Simulation summary

We ran PBE on ilmenite NiTiO3 in R-3 (-2.4% (0001) biaxial strain) and found that its volume is 10.0 Å³ per atom. As measured, unstrained NiTiO3 (R-3) has a volume of 10.11 Å³/atom (diffraction). We ran SevenNet-l3i5 (machine-learned potential) on rutile MnO2 (remark: not the ground state) and found that its volume is 9.7 Å³ per atom. When it is measured, the volume is 9.25 Å³/atom (diffraction). When ordered CdS0.5Se0.5 in P-4m2 is calculated with PBEsol, the volume is 26.5 Å³ per atom. When CdZnPb in P-6m2 (at 8 GPa) is calculated with LDA, the volume is 19.6 Å³ per atom. When cubic CaTiO3 (Pm-3m starting model) is calculated with r²SCAN, the volume is 11.5 Å³ per atom. In experiments on CaTiO3 (Pnma), the volume is 11.18 Å³/atom (diffraction). We ran MACE-MPA-0 (machine-learned potential) on KBa4Sb3O in I4/mcm (+2% uniaxial strain parallel to [001]) and found that its volume is 36.8 Å³ per atom. We ran PBE on the Ni-Ag-Sn compound Ni3Ag3Sn2 in Pm (+2.4% (001) biaxial strain) and found that its volume is 16.7 Å³ per atom. We ran PET-OMAD-S (machine-learned potential) on RbAlO2 (rubidium aluminum oxide) in Fd-3m (+1.5% (110) biaxial strain) and found that its volume is 16.6 Å³ per atom. Experimentally, unstrained RbAlO2 (Fd-3m) has a volume of 15.47 Å³/atom (diffraction). When the Be-Hf compound Be5Hf in P6/mmm is calculated with PBE, the volume is 10.2 Å³ per atom. When ordered Sn0.875Si0.125 in P3m1 (+0.75% (0001) biaxial strain) is calculated with PBEsol, the volume is 33.2 Å³ per atom. When SrZn2Si2 (strontium zinc silicide) in P-3m1 is calculated with PET-OMat-S (machine-learned potential), the volume is 22.2 Å³ per atom. We ran PBE+D3(BJ) on W2Mo2S3Se5 in P3m1 and found that its volume is 18.8 Å³ per atom.